According to EAM (force field), cubic CoFe7 in #225 has a volume of 11.7 Å³ per atom.
At the HSE level, monoclinic AsCuLiRb in #11 shows a volume of 26.0 Å³ per atom.
Measurements on CuPd (Pm-3m) at ambient pressure find a volume of 13.34 Å³/atom (diffraction). At the MEAM (force field) level, rhombohedral CuPd in #166 (pressurized to 3 GPa) shows a volume of 12.8 Å³ per atom.
At the GFN1-xTB (tight binding) level, L12 trinickel silicide (-1% isotropic strain within the (110) plane) shows a volume of 12.5 Å³ per atom.
According to r²SCAN, Pt5Ag in P-62m has a volume of 15.6 Å³ per atom.
At the PET-MAD-S 1.6 (machine-learned potential) level, tetragonal BiCu2In2Sb in #115 (pressurized to 1 GPa) shows a volume of 22.6 Å³ per atom.
According to SevenNet-l3i5 (machine-learned potential), Cs2NaIrCl6 in Fm-3m has a volume of 28.8 Å³ per atom.
According to GGA-PBEsol, trigonal Pt2Si3 in #164 has a volume of 15.9 Å³ per atom.
According to PET-MAD-S 1.6 (machine-learned potential), triclinic BeCu2Se3SiTe in #1 has a volume of 21.0 Å³ per atom.
According to r²SCAN+rVV10, monoclinic Br6MnRu in #12 (-2.4% isotropic strain within the (010) plane) has a volume of 26.3 Å³ per atom.
At the GGA-PBEsol level, tetragonal Au5PZn in #123 shows a volume of 17.0 Å³ per atom.
According to HSE, pyrochlore lanthanum stannate (+1.5% [110] uniaxial strain) has a volume of 14.0 Å³ per atom.